Computed values

Compound  Space group  Theory  Result  measured
Nb12In3Al  Pmmm, no. 47  r2SCAN meta-GGA  closest Nb–Nb contact distance 2.49 angstrom; nearest-neighbour bond length d(Nb–Al) 2.86 angstrom; nearest-neighbour bond length d(Nb–In) 2.95 angstrom  -
Cs2MoBr5Cl  Fmm2, no. 42  HSE06 hybrid DFT  maximum magnitude of the atomic-sphere moment μ(Mo) 1.40 Bohr magnetons  -
Sc2Co2Sn  Cmmm, no. 65  r2SCAN meta-GGA  real part of the dielectric constant at a wavelength of 633 nm 3.2; imaginary part of the dielectric constant at a wavelength of 633 nm 20  -
Mg3Zr2TiN6  C2/m, no. 12  r2SCAN meta-GGA  abs(CQ) for Ti 8.64 MHz; highest zero-field quadrupole resonance frequency of the Ti nuclei 1.78 MHz  -
C24H20I2N4O10  P-1, no. 2  r2SCAN+rVV10  m*h (∥ [110]) 0.46 m_e  -
Rb3KMn2Cl8  P-3m1, no. 164  r2SCAN+U+rVV10  mean Bader basin volume V_Bader of Rb 31.6 Å^3; mean Bader basin volume V_Bader of K 18.6 Å^3; mean Bader basin volume V_Bader of Mn 14.0 Å^3; mean Bader basin volume V_Bader of Cl 38.2 Å^3  -
C5H8N6OS2  P-1, no. 2  r2SCAN+rVV10  energy above the ground-state hull 181 meV/atom; cohesive energy of the solid 4.45 eV/atom; ρ_calc 1.65 g/cm^3  -
C3H9Br3P2  P21/c  r2SCAN+rVV10  elastic modulus c44 6.2 GPa; elastic modulus c55 3.3 GPa; elastic modulus c66 2.9 GPa; elastic modulus c15 2.3 GPa; elastic modulus c25 -1.9 GPa; elastic modulus c35 2.1 GPa  -
Lu4MnS7  Cm  HSE06 hybrid DFT  calculated lowest direct bandgap 2.09 eV  -
Sc6Fe2Co  Immm  r2SCAN meta-GGA  plasma energy 1.52 eV; √⟨v_F²⟩ 1.53 ×10⁵ m/s; ρ0λ product 36.5 ×10⁻¹⁶ Ω m²; smallest principal plasma frequency 1.38 eV; highest plasma frequency ωp in any direction 1.64 eV; figure of merit ρλ along the optimal transport axis 31.7 ×10⁻¹⁶ Ω m²  -
ScHfMo4  F-43m, no. 216  r2SCAN meta-GGA  calculated band gap with SOC 0.00 eV  -
Ce2PdS4  Fdd2, no. 43  r2SCAN meta-GGA  a-axis hole effective mass 3.0 m_e; hole effective mass along c 3.9 m_e; hole effective mass along the b axis 3.9 m_e  -
ZrNbB3  Cmcm, no. 63  r2SCAN meta-GGA  average net Bader charge per Zr atom 1.67 e; average net Bader charge per Nb atom 1.07 e; average net Bader charge per B atom -0.92 e  -
Hf2ZrAgN  P4/mmm, no. 123  r2SCAN meta-GGA  Hf 5d projected DOS at the Fermi level (states/eV per Hf atom) 0.62; Zr 4d projected DOS at the Fermi level (states/eV per Zr atom) 0.68; Ag 4d projected DOS at the Fermi level (states/eV per Ag atom) 0.10; N 2p projected DOS at the Fermi level (states/eV per N atom) 0.046  -
EuNi5As3  Cmcm, no. 63  r2SCAN meta-GGA  magnetization M 0.00 μB/atom  saturation moment per atom 0.81 μB (orthorhombic LaCo5P3-type, in a saturating field, isothermal magnetisation)
KTlB2Br8  R-3  r2SCAN+rVV10  calculated lowest direct bandgap 4.91 eV; calculated band gap with SOC 4.19 eV  -